First-principles data

1. CoAl2O4 (Fd-3m): AM05 maximum local spin moment 2.501 Bohr magnetons; vs experimental value: ordered moment = 1.9 μB (spinel, for Co, 3 K, neutron powder diffraction)
2. monoclinic Ba2LaNbO6 (C2/m): DFT (PBEsol) shortest nearest-neighbor distance 1.997 angstrom
3. orthorhombic GeHf2O6 (C222): r2SCAN meta-GGA volume per atom 22 Å³ per atom
4. trigonal Al2NP (P3m1), Al-site Ga (Ga_Al) (3-fold site), under -0.5% of biaxial strain in the (0001) plane (on the ordered crystal's own axes), 1 in 18: DFT (PBEsol) energy of substitution 1.2 eV
5. CdSe, (110) slab, about 8 Å thick: DFT (PBEsol) density of states N(E) averaged over approximately E_F ± 0.2 eV 0.078 states/eV per atom
6. rhombohedral Mg6O12SeTe (R-3): MACE-MPA-0+D3(BJ) (machine-learned potential) C44 75.73 GPa, highest Γ-point phonon frequency of the simulation cell 773.8 1/cm, alloy formation enthalpy from the R-3 parent compounds Mg3TeO6 and Mg3SeO6 7.901 meV/atom, Hill-averaged Poisson ratio 0.275, v_L (polycrystal) 7.537 km s⁻¹, speed of sound (shear waves, polycrystal) 4.202 km s⁻¹
7. trigonal Ge2SeSnTe2 (P3m1), neutral Ge vacancy (V_Ge) (3-fold site), 24-atom cell, from the pure elements: DFT (PBEsol) (remark: doubtful: it includes the strain energy of another functional's geometry) defect formation enthalpy ΔH_f 0.8 eV
8. GeBiSb3Te7 (P3m1), neutral Sb vacancy (site 2 of 3), 36-atom cell: rev-vdW-DF2 average outward displacement of the defect's nearest neighbors -0.030 angstrom, maximum host-atom displacement Δr_max 0.193 angstrom
9. trigonal AlBN2 (P3m1), under -2% of biaxial strain in the (0001) plane (on the ordered crystal's own axes): DFT (PBEsol) cell length a 2.785 angstrom, lattice parameter c 9.420 angstrom
10. monoclinic As2STe2 (Cm), (010) surface plane, 5.9 Å film: DFT-LDA (remark: doubtful: it includes the strain energy of another functional's geometry) surface energy σ 0.4 J m⁻²
11. monoclinic Mo3ReS8 (Cm), isolated sheet, 2 layers: optB86b-vdW (remark: doubtful) E_vac − E_F 4.5 eV
12. trigonal ordered Cd0.5Zn0.5S (P3m1), (11-20) surface plane, 3.9 Å film: RPBE EA 3.2 eV
13. monoclinic Bi2In2Ni3 (C2/m): DFT (PBEsol) density of states N(E) averaged over approximately E_F ± 0.2 eV 0.530 states/eV per atom
14. cubic MgTe (Fm-3m), (001) surface plane, 14.9 Å film: HSEsol calculated E_g (direct) 1.546 eV; vs experimental value: bulk MgTe (zincblende, F-43m): band gap = 3.4 eV (direct, low temperature)
15. In2Te3 (R-3m): DFT-LDA density of states N(E) averaged over approximately E_F ± 0.4 eV 0.339 states/eV per atom
16. low quartz (O2Si), (0001) surface plane, 5.5 Å film: DFT (PBEsol) average nearest-neighbor distance ⟨d_NN⟩ 1.578 angstrom, vertical distance between the film's topmost and bottommost nuclei 4.477 angstrom, shortest nearest-neighbor distance 1.525 angstrom
17. L10 AuPd, (110) surface plane, 6.0 Å film: r2SCAN meta-GGA E_vac − E_F 5.3 eV
18. hexagonal MoS2Se2W (P-6m2), W-site Ta (Ta_W), 1 in 4: rev-vdW-DF2 calculated largest spacing between adjacent energy levels near the Fermi level 0.643 eV, calculated HOMO-LUMO gap 0.000 eV; vs experimental value: MoS2Se2W (alloy, P63/mmc): optical gap = 1.74 eV (nanostructure, UV-Vis absorbance)
19. trigonal AsGa3Sb2 (P3m1), Ga-site Mg (Mg_Ga) (next to 1 As and 3 Sb), 1 in 12: PET-OMAD-S (machine-learned potential) energy of substitution 0.4 eV
20. tetragonal O6Pb2TiZr (P4mm): DFT-LDA calculated E_gap 2.4 eV
21. monoclinic ordered GaP0.5As0.5 (Cm), As-site Se (Se_As), under -0.75% of biaxial strain in the (11-20) plane ({110} on the underlying cubic axes), 11.1% Se: DFT (PBEsol) cell length a 6.743 angstrom, cell length b 3.958 angstrom, lattice parameter c 6.745 angstrom, mean dopant–neighbour distance over the 4 closest atoms 2.518 angstrom, ΔV_atom/V_atom 0.501 %
22. trigonal CGe6Si (P3m1): GFN1-xTB (tight binding) density of states N(E) averaged over approximately E_F ± 0.4 eV 0.144 states/eV per atom
23. tetragonal N3NbTi2 (I4/mmm), (001) surface plane, 6.4 Å film: PET-MAD-S 1.6 (machine-learned potential) surface energy σ 1.4 J m⁻²
24. tetragonal MoNi4 (I4/m), (110) surface plane, 12.2 Å film: DFT (PBEsol) density of states N(E) averaged over approximately E_F ± 0.2 eV 1.174 states/eV per atom